Calculated properties

Ti2RuSi2 (P4/mbm, #127) by GGA-PBEsol (remark: without LO-TO splitting) => highest Γ-point phonon frequency 475 cm^-1
HfZr2Cu (P4/mmm, #123) by GGA-PBEsol => V/N 19.3 Å³ per atom
Y2Rh2In (Immm, #71) by PET-OMat-S (machine-learned potential) => lowest zone-center optical phonon frequency (negative if imaginary) 84.61 cm^-1
Ag3Al5 (Fmm2, #42) by GGA-PBEsol => V/N 16.2 Å³ per atom
TiV2Ga3 (Cmmm), +1.2% uniaxial strain along [010] by PET-OMAD-S (machine-learned potential) => V/N 14.1 Å³ per atom
LaIrAs (I41md, #109), (100) in-plane biaxial strain of -2% by GGA-PBEsol => electronic DOS in a window of about ±0.2 eV centered on the Fermi energy 0.623 states/eV per atom, strain energy 9.993 meV per atom, average in-plane stress (tensile positive) -3.705 GPa
GeHfO3 (R3m) by GGA-PBEsol => polarization-averaged long-wavelength refractive index 2.220, optical birefringence (extraordinary minus ordinary) -0.093
CsKRb2Mg4P4 (I4mm), +2% biaxial strain in the (100) plane, other dimensions held by GW (G₀W₀@r2SCAN) => calculated bandgap energy 2.43 eV
ZnGeSe2 (P3m1, #156) by LDA => electron effective mass m* 0.23 m₀
Al5P4Sb (I-4, #82) by PET-OMat-S (machine-learned potential) => B0 74 GPa
α-As2Te3 (C2/m, #12), (001) in-plane biaxial strain of -1% by PET-MAD-S 1.6+D3(BJ) (machine-learned potential) => V/N 28.9 Å³ per atom; vs measured: unstrained As2Te3 (C2/m): volume = 28.47 Å³/atom (diffraction)
VWCN (P3m1, #156), +1.6% [11-20] uniaxial strain by LDA => electronic DOS in a window of about ±0.2 eV centered on the Fermi energy 0.240 states/eV per atom, average band velocity magnitude at EF 2.658 10⁵ m/s
LiSrAs (P4/nmm), on the lattice of LiSrP by HSE => calculated direct gap Eg,dir 1.276 eV
BeZn2CdTe4 (P-42m, #111) by r2SCAN+SOC => directionally averaged hole effective mass (harmonic mean) 0.239 m₀
CsScS2O8 (P-3m1, #164) by GGA-PBEsol (remark: without LO-TO splitting) => highest Γ-point phonon frequency 1234 cm^-1
LaRhNiP2 (I-4m2, #119) by MACE-MPA-0 (machine-learned potential) => C44 60.10 GPa, VRH Poisson's ratio 0.315, polycrystalline longitudinal elastic wave velocity vl 4.949 km s⁻¹, vt (polycrystal) 2.574 km s⁻¹, Debye temperature from elastic wave velocities 339.5 K